First-principles data

Ti₃Pt₃GeSi₂ (space group P6̄2m)
functional: GGA-PBEsol
unit cell dimension a: 6.401 Å
c: 3.789 Å
D_calc: 10.60 g/cm^3
mean nearest-neighbour (NN) spacing: 2.493 Å

TaNbN₂ (space group Imm2), ε_biax = -1% in the (100) plane
functional: GGA-PBEsol
unit cell dimension a: 2.948 Å
unit-cell parameter b: 5.673 Å
c: 5.023 Å
D_calc: 11.93 g/cm^3
mean nearest-neighbour (NN) spacing: 2.198 Å
min. N–1NN distance: 2.197 Å

Cs2V2Al2O7 (space group Cm)
functional: PBE+U
unit cell dimension a: 11.62 Å
unit-cell parameter b: 8.742 Å
c: 5.810 Å
interaxial angle β in the conventional cell: 119.1 degrees

chalcopyrite copper gallium selenide (space group I4̄2d), pressurized to 1 GPa
functional: GGA-PBE
unit cell dimension a: 5.641 Å
c: 11.20 Å
D_calc: 5.427 g/cm^3
mean nearest-neighbour (NN) spacing: 2.427 Å
min. Ga–1NN distance: 2.458 Å
longest Ga bond length in the first coordination shell: 2.458 Å
experiment: CuGaSe2 (chalcopyrite, I-42d) at ambient pressure: a = 5.613, c = 11.022 Å (powder XRD), density 5.56 g/cm³

HfCo₄Al₈ (space group I4/mmm)
functional: GGA-PBEsol
unit cell dimension a: 8.344 Å
c: 5.008 Å
D_calc: 6.002 g/cm^3
mean nearest-neighbour (NN) spacing: 2.501 Å
min. Hf–1NN distance: 2.802 Å
longest Hf bond length in the first coordination shell: 3.205 Å

Mg₂Ag₃In₃ (space group P6̄m2), ε_biax = +1.2% in the (0001) plane
functional: GGA-PBE
unit cell dimension a: 6.431 Å
c: 4.716 Å
D_calc: 7.045 g/cm^3
mean nearest-neighbour (NN) spacing: 2.985 Å
min. Mg–1NN distance: 2.951 Å
longest Mg bond length in the first coordination shell: 3.216 Å

Ba₂CuTeO₆ (space group I4/mmm)
functional: GGA-PBEsol
remark: doubtful
unit cell dimension a: 5.620 Å
c: 8.421 Å

CoAg (space group Cmmm)
functional: GGA-PBEsol
unit cell dimension a: 2.792 Å
unit-cell parameter b: 4.408 Å
c: 4.505 Å
D_calc: 9.990 g/cm^3
mean nearest-neighbour (NN) spacing: 2.609 Å

WMo₃S₇Te (space group P3m1), ε_biax = +1% in the (0001) plane
functional: PBE+D3(BJ)
unit cell dimension a: 3.221 Å
c: 24.52 Å
D_calc: 6.209 g/cm^3
mean nearest-neighbour (NN) spacing: 2.437 Å
min. Te–1NN distance: 2.700 Å
longest Te bond length in the first coordination shell: 2.700 Å

diplatinum silicide (space group P6̄2m), uniaxially strained by -1.5% along [11̄00]
functional: GGA-PBEsol
unit cell dimension a: 6.433 Å
c: 3.565 Å
D_calc: 16.11 g/cm^3
mean nearest-neighbour (NN) spacing: 2.412 Å
min. Si–1NN distance: 2.361 Å
longest Si bond length in the first coordination shell: 2.541 Å
experiment: unstrained Pt2Si (β, Fe2P type, P-62m): a = 6.436, c = 3.569 Å, density 16.271 g/cm³ (X-ray density)

MgReSbBi (space group I4/mmm), pressurized to 3 GPa
functional: GGA-PBEsol
unit cell dimension a: 4.251 Å
c: 18.92 Å
D_calc: 10.52 g/cm^3
mean nearest-neighbour (NN) spacing: 2.892 Å
min. Re–1NN distance: 2.803 Å
longest Re bond length in the first coordination shell: 3.006 Å

Ge₂SiN₄ (space group Cc), pressurized to 16 GPa
functional: GGA-PBEsol
unit cell dimension a: 6.577 Å
unit-cell parameter b: 9.250 Å
c: 5.660 Å
D_calc: 5.428 g/cm^3
mean nearest-neighbour (NN) spacing: 1.752 Å
min. Ge–1NN distance: 1.792 Å

RuNiAl₂ (space group Cmmm), uniaxially strained by +1% along [100]
functional: GGA-PBEsol
unit cell dimension a: 5.795 Å
unit-cell parameter b: 11.53 Å
c: 3.015 Å
D_calc: 7.046 g/cm^3
mean nearest-neighbour (NN) spacing: 2.512 Å
min. Ni–1NN distance: 2.511 Å

In₅P₂As₃ (space group R3m), ε_biax = -1.5% in the (112̄0) plane
functional: GGA-PBEsol
unit cell dimension a: 4.213 Å
c: 51.21 Å
D_calc: 5.377 g/cm^3
mean nearest-neighbour (NN) spacing: 2.561 Å
min. P–1NN distance: 2.529 Å
longest P bond length in the first coordination shell: 2.572 Å

MoReS4 (space group Pm)
functional: r2SCAN+D3(BJ)
unit cell dimension a: 5.523 Å
unit-cell parameter b: 3.149 Å
c: 6.382 Å
D_calc: 6.410 g/cm^3
mean nearest-neighbour (NN) spacing: 2.381 Å
interaxial angle β in the conventional cell: 106.7 degrees

Ce₂SnPbO₆ (space group R3), ε_biax = +2% in the (0001) plane
functional: GGA-PBEsol
unit cell dimension a: 6.297 Å
c: 14.51 Å
D_calc: 7.019 g/cm^3
mean nearest-neighbour (NN) spacing: 2.234 Å
min. O–1NN distance: 2.205 Å
longest O bond length in the first coordination shell: 2.394 Å

LiCoF₄ (space group P2₁/c)
functional: GGA-PBE
unit cell dimension a: 5.517 Å
unit-cell parameter b: 4.736 Å
c: 5.653 Å
D_calc: 3.515 g/cm^3
mean nearest-neighbour (NN) spacing: 1.925 Å
interaxial angle β in the conventional cell: 114.9 degrees
experiment: a = 5.435, b = 4.653, c = 5.539 Å (170 K, neutron powder diffraction, on the paper's own axes)

ZrSnS₃Se (space group P3m1), ε_biax = -1.2% in the (0001) plane
functional: PBE+D3(BJ)
unit cell dimension a: 3.634 Å
c: 11.85 Å
D_calc: 4.718 g/cm^3
mean nearest-neighbour (NN) spacing: 2.580 Å
min. Sn–1NN distance: 2.573 Å
longest Sn bond length in the first coordination shell: 2.574 Å

Fe₈Pt₄Sn₄Si (space group I4/m)
functional: GGA-PBE
unit cell dimension a: 9.690 Å
c: 5.555 Å

GeSi2N4 (space group Cc)
functional: GGA-PBE
unit cell dimension a: 6.578 Å
unit-cell parameter b: 9.393 Å
c: 5.722 Å
D_calc: 4.239 g/cm^3
mean nearest-neighbour (NN) spacing: 1.762 Å
interaxial angle β in the conventional cell: 125.0 degrees

3C-gallium(III) phosphide
functional: GGA-PBEsol
unit cell dimension a: 5.437 Å
D_calc: 4.161 g/cm^3
mean nearest-neighbour (NN) spacing: 2.354 Å
experiment: a = 5.449 Å (zincblende, 298 K), density 4138 kg/m³ (zincblende, 298 K)

WMoTe₄ (space group P6̄m2), ε_biax = -1% in the (0001) plane
functional: rev-vdW-DF2
unit cell dimension a: 3.500 Å
c: 14.16 Å
D_calc: 8.735 g/cm^3
mean nearest-neighbour (NN) spacing: 2.728 Å
min. W–1NN distance: 2.731 Å
longest W bond length in the first coordination shell: 2.731 Å

MnCoOS (space group Cm), +1% uniaxial strain along [010]
functional: GGA-PBE
unit cell dimension a: 5.955 Å
unit-cell parameter b: 3.326 Å
c: 5.594 Å
D_calc: 4.885 g/cm^3
mean nearest-neighbour (NN) spacing: 2.007 Å
min. Mn–1NN distance: 1.999 Å

RuNiSnSi (space group Pmn2₁)
functional: GGA-PBE
unit cell dimension a: 3.682 Å
unit-cell parameter b: 6.275 Å
c: 5.525 Å
D_calc: 7.975 g/cm^3
mean nearest-neighbour (NN) spacing: 2.414 Å
min. Ru–1NN distance: 2.357 Å